Simulation summary

rock-salt BaTe (Fm-3m) by LDA → compression modulus 36 GPa; vs lab value: bulk modulus 35.8 GPa
Heusler YAu2In (Fm-3m) by PET-OMAD-S (machine-learned potential) → formation energy per atom -0.73 eV atom⁻¹
sphalerite-type cadmium selenide, under biaxial strain of +2.4% in the (111) plane, other dimensions fixed by PBEsol → E(ε) − E(0) 10.44 meV atom⁻¹, half-trace of the in-plane stress tensor (compression negative) 2.587 GPa
rock-salt titanium carbide, at 12 GPa by MS2 → density of states N(E) averaged over approximately E<sub>F</sub> ± 0.2 eV 0.128 states/eV per atom
rock-salt magnesium sulfide by PBEsol → elastic stiffness coefficient c<sub>44</sub> 54.23 GPa, Poisson's ratio ν<sub>H</sub> in the Hill approximation 0.216, longitudinal sound velocity v<sub>l</sub> (polycrystalline) 7.503 km s⁻¹, v<sub>t</sub> (polycrystal) 4.517 km s⁻¹, elastic-constant Debye temperature T<sub>D</sub> 574.2 K
Ga2AlN3 (I-4m2) by PBEsol → unit-cell edge length a 3.156 Å, unit-cell parameter c 13.34 Å, crystal density 5.210 g/cm3, average nearest-neighbor distance 1.921 Å
ZrW<sub>2</sub> (Fd-3m) by PBEsol → volume 18.2 Å³ per atom; vs lab value: volume 18.40 Å³/atom (diffraction)
beta-sodium azide, (0001) in-plane biaxial strain of -0.8% by PBEsol → E(ε) − E(0) 0.387 meV atom⁻¹, half-trace of the in-plane stress tensor (compression negative) -0.312 GPa
rutile ruthenium dioxide, -0.5% axial strain in the [001] direction by LDA → density of states N(E) averaged over approximately E<sub>F</sub> ± 0.2 eV 0.570 states/eV per atom, E(ε) − E(0) 0.369 meV atom⁻¹, uniaxial stress σ (positive in tension) -2.165 GPa
rock-salt silver bromide (Fm-3m), at 6 GPa by PBE → volume 22.3 Å³ per atom; vs lab value: AgBr (Fm-3m) at ambient pressure: volume 24.07 Å³/atom (diffraction)
ordered Sn<sub>0.25</sub>Si<sub>0.75</sub> (P-4m2) by PET-OMAD-S (machine-learned potential) → G<sub>Hill</sub> 35.34 GPa, Hill-averaged Young's modulus 90.98 GPa, elastic stiffness coefficient c<sub>11</sub> 127.2 GPa, elastic stiffness coefficient c<sub>12</sub> 34.51 GPa, elastic stiffness coefficient c<sub>13</sub> 53.36 GPa, elastic stiffness coefficient c<sub>33</sub> 104.6 GPa
LiC (Immm), at 8 GPa by r²SCAN → unit-cell edge length a 3.385 Å, cell parameter along the b axis 4.674 Å, unit-cell parameter c 5.065 Å, crystal density 1.571 g/cm3, average nearest-neighbor distance 1.672 Å, shortest C–neighbor distance in the first coordination shell 1.245 Å; vs lab value: LiC (Immm): a = 3.656, b = 4.834, c = 5.442 Å (single crystal, powder X-ray diffraction, on the paper's own axes); LiC (orthorhombic, Immm) at ambient pressure: density 1.31 g/cm³ (X-ray)